First-principles data

Ca4Ti4O11 (space group Pm, monoclinic)
functional: hybrid DFT (HSE06)
largest unsigned sphere-projected magnetic moment among titanium sites: 0.27 μ_B

BaCaGa4 (space group Immm, orthorhombic)
functional: DFT (r2SCAN)
wavelength of the reflectance dip: 530 nm
reflectance at the dip: 30 %

CaMg14Hf (space group P4/mmm)
functional: DFT (r2SCAN)
shortest Mg–Mg distance: 3.02 Å
shortest Mg–Hf distance: 3.11 Å
shortest Ca–Mg distance: 3.27 Å

CsHgAlF6 (space group Imma, orthorhombic)
functional: DFT (r2SCAN)
hydrostatic pressure coefficient of the energy gap: 28.7 meV/GPa
computed volume deformation potential of the band gap a_V: -1.21 eV
computed V(∂E_g^dir/∂V): -1.21 eV
bulk modulus under hydrostatic loading: 42.2 GPa

Ti2NiZn (space group P4/mmm)
functional: DFT (r2SCAN)
absolute value of eQV_zz/h at the nickel nucleus: 0.490 MHz
highest NQR transition frequency for Ni: 0.245 MHz
main component V_zz of the EFG tensor at Zn: -0.02 ×10²¹ V/m²

BaSb2Te4 (space group Fdd2, orthorhombic)
functional: r2SCAN+rVV10 shifted to the HSE06 gap
computed E_onset − E_g: 0.22 eV
lowest photon energy with direct absorption coefficient α_dir ≥ 10 μm⁻¹: 1.85 eV
optical absorption coefficient for vertical transitions at a wavelength of 589 nm: 20 per μm
ideal solar conversion efficiency of a 0.5 micron thick PV cell without phonon-assisted absorption: 25.4 %

Na4AgBr5 (space group R-3m, rhombohedral)
functional: r2SCAN+rVV10
Bader volume averaged over Na sites: 9.4 Å3
Bader volume averaged over Ag sites: 20.1 Å3
Bader volume averaged over Br sites: 38.8 Å3

La5YAu6 (space group Immm, orthorhombic)
functional: DFT (r2SCAN)
mean Bader effective charge Q_B of La: 1.48 e
mean Bader effective charge Q_B of Y: 1.76 e
mean Bader effective charge Q_B of Au: -1.52 e

Rb2Ac2PaSe6 (space group C2/m, monoclinic)
functional: r2SCAN+rVV10
shortest Pa–Se distance: 2.88 Å
shortest Ac–Se distance: 3.10 Å
shortest Rb–Se distance: 3.46 Å

LiBa4CuO4(CO3)2 (space group I-42m, tetragonal)
functional: r2SCAN shifted to the HSE06 gap
lowest photon energy with direct absorption coefficient α_dir ≥ 1 μm⁻¹: 3.56 eV
computed E_onset − E_g: 0.87 eV
lowest photon energy with direct absorption coefficient α_dir ≥ 10 μm⁻¹: 3.60 eV
optical absorption coefficient for vertical transitions at a wavelength of 589 nm: 0.00 per μm
ideal solar conversion efficiency of a 0.5 micron thick PV cell without phonon-assisted absorption: 0.8 %

K2SrNpTe4 (space group P2/m, monoclinic)
functional: r2SCAN+rVV10
electron effective mass: 5.50 m_0

Rb (space group I4/mmm, tetragonal)
functional: DFT (r2SCAN)
ħω_p (intraband, unscreened): 3.82 eV
lowest bulk plasmon energy: 3.34 eV
interband absorption onset energy: 18.00 eV
width of the transparent window on the high-energy side of the plasmon: 14.67 eV
LSPR quality factor −ε′/ε″ (λ = 633 nm): 5.5
solar absorptance at zero transmittance: 16 %
experimental value: Rb (Im-3m): plasma energy 3.65 eV (from optical plasma edge, core polarisation neglected)

SrCd2CoF8 (space group P2/m, monoclinic)
functional: r2SCAN+U
computed direct band gap: 3.54 eV

L12 LuAl3
functional: DFT (r2SCAN)
computed bandgap: 0.0 eV
experimental value: band gap 0 eV (a metal, no gap)

La4Rh (space group I4_1/amd, tetragonal)
functional: DFT (r2SCAN)
number of electrons in occupied 5d states per La atom: 2.1
lanthanum 5d band centre (filled states only, Fermi level at zero): -1.23 eV
number of electrons in occupied 4f states per La atom: 0.1
lanthanum 4f band centre (filled states only, Fermi level at zero): -1.55 eV
number of electrons in occupied 4d states per Rh atom: 8.2
rhodium 4d band centre (filled states only, Fermi level at zero): -3.04 eV

YFe2P2 (space group I4/mmm, tetragonal)
functional: DFT (r2SCAN)
main component V_zz of the EFG tensor at Y: -2.54 ×10²¹ V/m²
electric field gradient asymmetry η at the yttrium nucleus: 0.00
main component V_zz of the EFG tensor at Fe: -0.75 ×10²¹ V/m²
electric field gradient asymmetry η at the iron nucleus: 0.00
main component V_zz of the EFG tensor at P: 5.47 ×10²¹ V/m²
electric field gradient asymmetry η at the phosphorus nucleus: 0.00

Mg2Au8Ge (space group Immm, orthorhombic)
functional: hybrid DFT (HSE06)
computed bandgap: 0.0 eV

Sr3Ga3Al (space group C2/m)
functional: DFT (r2SCAN)
intensity reflection coefficient at 450 nm: 54 %
intensity reflection coefficient at 550 nm: 50 %
intensity reflection coefficient at 633 nm: 50 %
intensity reflection coefficient at 650 nm: 51 %

GdRuGa3 (space group Pm-3m, cubic), 155Gd Mössbauer spectrum
functional: DFT (r2SCAN)
gadolinium isomer shift δ_IS (rel. to source in SmPd3 matrix): 0.54 mm/s
quadrupolar coupling constant at the Gd nucleus: 7.53 mm/s
main component V_zz of the EFG tensor at Gd: 17.1 ×10²¹ V/m²
electric field gradient asymmetry η at the gadolinium nucleus: 0.00

Ir2Cu3Zn4 (space group C2/m)
functional: DFT (r2SCAN)
formation energy from the elements: -0.1 eV per atom

CoFeF5 (space group Immm, orthorhombic)
functional: r2SCAN+U
mean Bader effective charge Q_B of Co: 1.58 e
mean Bader effective charge Q_B of Fe: 2.17 e
mean Bader effective charge Q_B of F: -0.75 e

Pt2AuIn (space group Pmmm, orthorhombic)
functional: DFT (r2SCAN)
real relative permittivity (n² − k²) at 633 nm: -4.6
ε_2 at 633 nm: 16

Ni7Au2 (space group P-31m)
functional: DFT (r2SCAN)
electronic density of states N(E_F) with SO coupling: 1.22 per eV per atom

AgZn8 (space group C2/m)
functional: DFT (r2SCAN)
ħω_p: 7.02 eV
rms Fermi velocity ⟨v_F²⟩^(1/2): 11.0 ×10⁵ m/s
ρλ: 12.6 ×10⁻¹⁶ Ω m²
min. plasma freq.: 6.50 eV
maximum Drude plasma frequency: 7.76 eV
product of resistivity and electron mean free path along the most favourable axis: 10.9 ×10⁻¹⁶ Ω m²

Ba2ScO4 (space group I4/mmm, tetragonal)
functional: DFT (r2SCAN)
ħω_p (intraband, unscreened): 1.43 eV
smallest principal value of unscreened ħω_p: 1.22 eV
lowest bulk plasmon energy: 2.12 eV
width of the transparent window on the high-energy side of the plasmon: 3.36 eV
solar absorptance at zero transmittance: 79 %
T_vis of a 10 nm film: 97 %

Y3AlVS7 (space group P6_3, hexagonal)
functional: DFT (r2SCAN)
Bader volume averaged over Y sites: 14.6 Å3
Bader volume averaged over Al sites: 4.9 Å3
Bader volume averaged over V sites: 10.4 Å3
Bader volume averaged over S sites: 26.9 Å3

Ho3CrB7 (space group Cmcm, orthorhombic)
functional: DFT (r2SCAN)
real relative permittivity (n² − k²) at 633 nm: 7.7
ε_2 at 633 nm: 14

HgNi2TeO6 (space group R3, rhombohedral)
functional: r2SCAN+U
magnitude of the Ni spin magnetic moment with spin-orbit coupling: 1.69 μ_B

Sc3MgNi8 (space group R3m, rhombohedral)
functional: DFT (r2SCAN)
N(E_F): 0.58 per eV per atom

W2Si (space group Fddd, orthorhombic)
functional: DFT (r2SCAN)
colour parameter L*: 77
color coordinate a*: 2
b* coordinate in CIELAB colour space: 3
CIELAB chroma C*: 4

YNiSiN (space group P4/nmm, tetragonal)
functional: DFT (r2SCAN)
partial DOS of Y 4d states at E_F per eV and Y atom: 0.38
partial DOS of Ni 3d states at E_F per eV and Ni atom: 0.66
partial DOS of Si 3p states at E_F per eV and Si atom: 0.29
partial DOS of N 2p states at E_F per eV and N atom: 0.13

La5Au2Bi (space group I4/mcm, tetragonal)
functional: DFT (r2SCAN)
incompressibility: 50 GPa